Compound  Space group  Case  Functional  Remark  Mean atomic volume [Å3/atom]  experiment
ZrOS  P213  -  SevenNet-l3i5 (machine-learned potential)  -  16.0  volume = 15.40 Å³/atom (diffraction)
CuCo7  Cmm2  -  PET-OMat-S (machine-learned potential)  -  10.9  -
KF  Fm-3m  -  DFT-r2SCAN  -  18.8  volume = 19.11 Å³/atom (diffraction)
Sr3CoIrO6  R-3c  -  DFT-PBEsol  -  13.2  -
NiCuAl2  P4/mmm  -  DFT-r2SCAN  -  12.3  -
Ti5C2N3  C2/m  (001) plane strained biaxially by +1.5%  DFT-r2SCAN  -  10.0  -
TiWAl4  Amm2  -  DFT-PBEsol  -  15.2  -
AlBN2  R3m  (0001) plane strained biaxially by -1%  DFT (LDA)  -  7.9  -
L12 Pd3Fe  -  -  LAK  -  15.5  -
Ni3In2S2 shandite  -  -1.5% strain applied along the [0001] axis  PET-MAD-S 1.6 (machine-learned potential)  -  16.0  -
IrCo3Si4  R3  -  DFT-PBE  -  11.6  -
K2WO4  C2/m  at 9 gigapascals  DFT-PBEsol  -  14.3  K2WO4 (C2/m) at ambient pressure: volume = 18.36 Å³/atom (diffraction)
PtNiGe2  P21/m  -  PET-OMat-S (machine-learned potential)  -  15.3  -
Ti2CO2  I-4m2  -  DFT-PBE  -  14.3  -
Sn2SeTe  P-6m2  -  DFT-PBE  -  30.7  -
PtNi2  I4/mmm  -  DFT-r2SCAN  -  12.3  -
MgFeTe2  P-4m2  -  DFT-PBEsol  not the ground state  30.1  -
In4NAs3  R3m  -  DFT-PBE  -  26.0  -
Pb3Zr2TiO9  Amm2  -  DFT-PBE  -  14.3  -
simple cubic Ge  Pm-3m  -  DFT-PBEsol  -  19.0  Ge (Fd-3m): volume = 22.64 Å³/atom (298 K, diffraction)
Hf2W5N7  C2/m  -  DFT-PBE  -  10.8  -
LaNbO4  Pmc21  -  DFT-PBE  -  14.0  LaNbO4 (C2/c): volume = 13.85 Å³/atom (diffraction)
MgRuAs2  R3m  -  PET-OMAD-S (machine-learned potential)  -  22.8  -
Pt2GeSi  Pmn21  at 10 GPa  MACE-MPA-0 (machine-learned potential)  -  15.2  -
calcite-type ZnCO3  -  -  DFT (LDA)  -  9.0  volume = 9.39 Å³/atom (diffraction)
Ag6GaBi  Pmm2  -  SevenNet-0 (machine-learned potential)  -  19.9  -
MoReS4  Pm  -0.5% strain applied along the [100] axis  PBE+D3(BJ)  -  17.0  -
WMo3O12  Pm  -  rVV10  -  12.9  -
tetragonal perovskite PbTiO3  -  -  SevenNet-l3i5+D3(BJ) (machine-learned potential)  -  12.9  volume = 12.67 Å³/atom (158 K, diffraction)
CuTlSe2  I-42d  (001) plane strained biaxially by -0.75%  PBE+D3(BJ)  -  25.9  unstrained CuTlSe2 (I-42d): volume = 24.81 Å³/atom (diffraction)
Li2CuAlN2  Pmn21  -  PET-MAD-S 1.6 (machine-learned potential)  -  9.3  -
VSi  Cmmm  -  AM05  -  12.6  -